Computed values

Calculations on Sc3Mg3Pt2 (P-62m) with r2SCAN yield a shear modulus of 24 GPa and a Young's modulus of 67 GPa.

When InSb (F-43m) is measured, the shear modulus is 22.1 GPa (isotropic average of measured elastic constants). When InSb (zincblende, F-43m) is measured, the Young's modulus is 61.9 GPa (isotropic polycrystal average). Calculations on wurtzite InSb with r2SCAN yield a shear modulus of 22 GPa and a Young's modulus of 57 GPa.

With r2SCAN, we obtain for rhombohedral Li6O6RbTa (R-3m) a shear modulus of 63 GPa and a Young's modulus of 158 GPa.

Calculations on orthorhombic Ba2InSbTe5 (Pnma) with r2SCAN yield a shear modulus of 12 GPa and a Young's modulus of 31 GPa.

With r2SCAN, we obtain for orthorhombic MoTi (Cmmm) a shear modulus of 42 GPa and a Young's modulus of 117 GPa.

With r2SCAN, we obtain for orthorhombic BiCa2Na3O6 (Fddd) a shear modulus of 53 GPa and a Young's modulus of 132 GPa.

Calculations on rhombohedral B2GeO6Sr (R-3) with r2SCAN yield a shear modulus of 63 GPa and a Young's modulus of 163 GPa.

With r2SCAN, we obtain for tetragonal HfSbSc (P4/nmm) a shear modulus of 41 GPa and a Young's modulus of 108 GPa.

With r2SCAN, we obtain for rhombohedral Ag3PmTe3 (R-3) a shear modulus of 14 GPa and a Young's modulus of 38 GPa.

With r²SCAN+rVV10, we obtain for monoclinic Ag2Te a shear modulus of 17 GPa and a Young's modulus of 47 GPa.

Calculations on hexagonal AsCHf2 (P6_3/mmc) with PBEsol yield a shear modulus of 95 GPa and a Young's modulus of 242 GPa.

Calculations on monoclinic Ca3Ga2O6 (P2_1/c) with r2SCAN yield a shear modulus of 35 GPa and a Young's modulus of 93 GPa.

Calculations on orthorhombic Mn2RuSn3 (Cmmm) with r2SCAN yield a shear modulus of 59 GPa and a Young's modulus of 147 GPa.

Calculations on orthorhombic TaW3 (Immm) with r2SCAN yield a shear modulus of 131 GPa and a Young's modulus of 341 GPa.

Calculations on triclinic MnO2Rb (P-1) with r2SCAN yield a shear modulus of 21 GPa and a Young's modulus of 55 GPa.

Calculations on SrPb2O3 (Pnma) with r2SCAN yield a shear modulus of 13 GPa and a Young's modulus of 33 GPa.

With r²SCAN+U, we obtain for rhombohedral Mo31O48Sb (R3) a shear modulus of 56 GPa and a Young's modulus of 154 GPa.

With r²SCAN+rVV10, we obtain for tetragonal BaLi4Mg2 (I4/mmm) a shear modulus of 8 GPa and a Young's modulus of 21 GPa.

With r2SCAN, we obtain for monoclinic Mg2O8Ru3 (C2/m) a shear modulus of 50 GPa and a Young's modulus of 135 GPa.

With r²SCAN+rVV10, we obtain for rhombohedral Bi10Te3 (R-3m) a shear modulus of 18 GPa and a Young's modulus of 46 GPa.

Calculations on tetragonal CuMgZr2 (P4/mmm) with r2SCAN yield a shear modulus of 36 GPa and a Young's modulus of 94 GPa.

Calculations on L12 YAl3 (Pm-3m) with r2SCAN yield a shear modulus of 70 GPa and a Young's modulus of 165 GPa.

Calculations on trigonal OTi3 (P-31c) with r²SCAN+rVV10 yield a shear modulus of 54 GPa and a Young's modulus of 146 GPa.

With r2SCAN, we obtain for monoclinic CN2Ti8 (C2/m) a shear modulus of 96 GPa and a Young's modulus of 242 GPa.